First-principles data

With r2SCAN+rVV10, we obtain for Ba1 Lu1 Se1 Sn2 Y1 (I$\bar{4}$m2, tetragonal) a computed energy gap of 0.00 eV.
With r2SCAN0, we obtain for Mg8 O32 S7 Te1 (Cm, monoclinic) a computed energy gap of 6.73 eV.
Calculations on ordered Hg$_{0.25}$Zn$_{0.75}$Te (I$\bar{4}$2m, tetragonal) with HSE06 yield a computed energy gap of 1.62 eV.
With HSE06, we obtain for Ca3 Si1 Sn1 Sr1 (R$\bar{3}$m, rhombohedral) a computed energy gap of 0.75 eV.
With r2SCAN, we obtain for Ca1 Mg2 Pt1 (Pnma, orthorhombic) a computed energy gap of 0.00 eV.
Calculations on Au8 O24 Pb1 Se7 (P1, triclinic) with HSE06 yield a computed energy gap of 1.05 eV.
Calculations on Bi1 Nb9 O25 (I$\bar{4}$, tetragonal) with HSE06 yield a computed energy gap of 2.91 eV.
With r2SCANh, we obtain for Mg23SnW8O48 (P1) a computed energy gap of 2.02 eV.
With HSE06, we obtain for W7Sb8Se14 (P3) a computed energy gap of 0.89 eV.
Calculations on Ra2SrTi2O7 (I4/mmm) with r2SCAN yield a computed energy gap of 2.33 eV.
Calculations on NaSr3SiS3 (I-43m) with HSE06 yield a computed energy gap of 2.21 eV.
With HSE06+D3, we obtain for tin(II) sulfide (Pnma, orthorhombic) a computed energy gap of 0.49 eV. Measurements on it find a band gap of 1.15 eV (orthorhombic layered, 80 K, optical absorption).